DFT results

At the DFT-r2SCAN level, CdMg5S6 (Cm) shows an atomic volume of 23.1 Å³ per atom.
According to mBEEF, Cd2MgTe3 (Pm) has an atomic volume of 34.8 Å³ per atom.
At the DFT-r2SCAN level, Hg4CdSe3Te2 (Imm2) shows an atomic volume of 31.8 Å³ per atom.
According to DFT-PBEsol, La2Cu2GeZn (P-6m2) has an atomic volume of 21.3 Å³ per atom.
At the PET-MAD-S 1.6 (machine-learned potential) level, LaZr2Ir2 (I4/mmm) shows an atomic volume of 22.8 Å³ per atom.
At the vdW-DF3-opt2 level, AlGaMgSeS2Te (P1) shows an atomic volume of 25.2 Å³ per atom.
At the PET-OMat-S+D3(BJ) (machine-learned potential) level, Zr2HfS6 (R-3) shows an atomic volume of 21.7 Å³ per atom.
According to DFT-HSE06, D019 GaTi3 has an atomic volume of 16.1 Å³ per atom. In experiments on it, the volume is 16.54 Å³/atom (diffraction).
According to rev-vdW-DF2, NiHg (Pm-3m) has an atomic volume of 15.3 Å³ per atom. In the lab, NiHg (P4/mmm) shows a volume of 13.98 Å³/atom (diffraction).
According to optB86b-vdW, GaAlB2N4 (Amm2) (-1.5% biaxial strain in the (001) plane) has an atomic volume of 8.1 Å³ per atom.
At the r²SCAN+D3(BJ) level, Nb3HfN4 (I4/mmm) shows an atomic volume of 10.8 Å³ per atom.
At the MS0 level, Mg2SrBa (P4/mmm) shows an atomic volume of 39.1 Å³ per atom.
At the SG4 level, AgAlS2 (P-4m2) shows an atomic volume of 20.6 Å³ per atom. Experimentally, AgAlS2 (P3m1) has a volume of 18.14 Å³/atom (diffraction).
At the r²SCAN+D3(BJ) level, GaHf4P (I422) shows an atomic volume of 18.3 Å³ per atom.
According to DFT-PBEsol, rhombohedral aluminum carbide has an atomic volume of 11.5 Å³ per atom. In experiments on it, the volume is 11.42 Å³/atom (diffraction).
According to r²SCAN+rVV10, BaRh2Sb (R-3m) has an atomic volume of 24.3 Å³ per atom.
According to PET-OMat-S (machine-learned potential), CuLa2AsS5 (Ima2) has an atomic volume of 21.3 Å³ per atom.
According to DFT-r2SCAN, Hf2ZrN2 (R-3m) has an atomic volume of 14.1 Å³ per atom.
At the AM05 level, ZrTiNSe (R3m) shows an atomic volume of 14.1 Å³ per atom.
At the DFT (LDA) level, Zn2Pt2LaSr (P-3m1) shows an atomic volume of 21.5 Å³ per atom.
At the r²SCAN+SOC level, InWTiC (P-6m2) shows an atomic volume of 14.6 Å³ per atom.
At the r²SCAN+D3(BJ) level, BeSe (beryllium selenide) (P4/nmm) (+0.5% uniaxial strain along [100]) shows an atomic volume of 18.5 Å³ per atom.
According to DFT-PBEsol, BaPdF6 (barium hexafluoropalladate) (Fm-3m) has an atomic volume of 21.9 Å³ per atom.
According to r²SCAN+rVV10, Cu2AuIr (R3m) has an atomic volume of 13.7 Å³ per atom.
At the MACE-MPA-0 (machine-learned potential) level, BiLaO2S (P21/m) shows an atomic volume of 20.7 Å³ per atom.
At the DFT-PBEsol level, NaHTe (P21/m) shows an atomic volume of 23.1 Å³ per atom.
At the rVV10 level, Zr3SeS5 (R3) (+1% biaxial strain in the (0001) plane) shows an atomic volume of 24.0 Å³ per atom.
At the PET-OMat-S (machine-learned potential) level, WVHf2 (Fm-3m) shows an atomic volume of 18.6 Å³ per atom.
According to optB86b-vdW, MgSi (Pnma) has an atomic volume of 18.9 Å³ per atom.
At the DFT-HSE06 level, In4N2PSb (P3m1) shows an atomic volume of 21.9 Å³ per atom.
According to DFT-PBEsol, Au8Pt2NbTa (C2/m) has an atomic volume of 16.7 Å³ per atom.
At the r²SCAN+rVV10 level, AlCuNi2 (I4/mmm) shows an atomic volume of 11.2 Å³ per atom.